Calculated properties

According to GFN1-xTB (tight binding), Ni3Si (space group Pm-3m) (-0.8% uniaxial strain along [111]) has a volume of 13 Å³/atom.

At the DFT-PBEsol level, rock salt SrTe ((110) in-plane biaxial strain of +1.2%) shows a volume of 37 Å³/atom.

According to DFT (LDA), TiTaC2 (space group P4/mmm) has a volume of 10 Å³/atom.

According to DFT-PBE, Ti2AlN (space group P63/mmc) (at 10 GPa) has a volume of 13 Å³/atom.

According to Stillinger-Weber (force field), HgZnS2 (space group R3m) has a volume of 22 Å³/atom.

As measured, SrSi2 (P4332) has a volume of 23.26 Å³/atom (diffraction). According to DFT-r2SCAN, SrSi2 (space group P-3m1) has a volume of 24 Å³/atom.

As measured, BN (F-43m) has a volume of 5.91 Å³/atom (diffraction). According to PET-OMat-S (machine-learned potential), c-BN has a volume of 6 Å³/atom.

At the DFT-r2SCAN level, RuNiSi2 (space group P4/mmm) shows a volume of 12 Å³/atom.

When ScPd (Pm-3m) is measured, the volume is 17.69 Å³/atom (diffraction). At the DFT-PBEsol level, CsCl-type ScPd shows a volume of 17 Å³/atom.

In experiments on unstrained TaAl3 (I4/mmm), the volume is 15.75 Å³/atom (293 K, diffraction). At the DFT-PBE level, D022 TaAl3 ((110) in-plane biaxial strain of -3.6%) shows a volume of 15 Å³/atom.

When ScN (Fm-3m) is measured, the volume is 11.39 Å³/atom (diffraction). At the AM05 level, rock-salt ScN (space group Fm-3m) shows a volume of 11 Å³/atom.

In the lab, PtAl2 (Fm-3m) at ambient pressure shows a volume of 17.20 Å³/atom (diffraction). According to EAM (force field), fluorite-type PtAl2 (at 4.5 GPa) has a volume of 16 Å³/atom.

At the SevenNet-l3i5 (machine-learned potential) level, AuLi (space group P63/mmc) shows a volume of 20 Å³/atom.

At the DFT-PBE level, ZrIrSi3 (space group I4mm) shows a volume of 16 Å³/atom.

At the PET-OMAD-S (machine-learned potential) level, B2 CoAl (space group Pm-3m) shows a volume of 11 Å³/atom.

At the DFT-PBEsol level, SiGeO4 (space group I4_1md) shows a volume of 9 Å³/atom.

According to PET-MAD-S 1.6 (machine-learned potential), HfZrW2N4 (space group I-4m2) has a volume of 11 Å³/atom.

As measured, CuRhO2 (R-3m) has a volume of 11.71 Å³/atom (diffraction). At the DFT-PBEsol level, CuRhO2 (space group C2/m) shows a volume of 12 Å³/atom.

According to PBE+D4, B3 BeS (at 9 GPa) has a volume of 13 Å³/atom.

When unstrained Ti (P63/mmc) is measured, the volume is 17.66 Å³/atom (diffraction). At the PET-OMAD-S (machine-learned potential) level, α-Ti (space group P6_3/mmc) ((0001) in-plane biaxial strain of -3.6%) shows a volume of 16 Å³/atom.

In the lab, LaNiBN (P4/nmm) shows a volume of 13.29 Å³/atom (diffraction). According to DFT-r2SCAN, LaNiBN (space group P4/nmm) has a volume of 13 Å³/atom.

When CdF2 (Fm-3m) is measured, the volume is 13.03 Å³/atom (diffraction). At the DFT-PBE level, fluorite CdF2 (space group Fm-3m) shows a volume of 14 Å³/atom.

As measured, BeO (P63mc) has a volume of 6.90 Å³/atom (diffraction). At the PET-OMAD-S (machine-learned potential) level, wurtzite BeO shows a volume of 7 Å³/atom.

In experiments on unstrained BaS3 (P21212), the volume is 24.16 Å³/atom (diffraction). At the DFT-PBEsol level, BaS3 (space group P-42_1m) ((110) in-plane biaxial strain of -1%) shows a volume of 23 Å³/atom.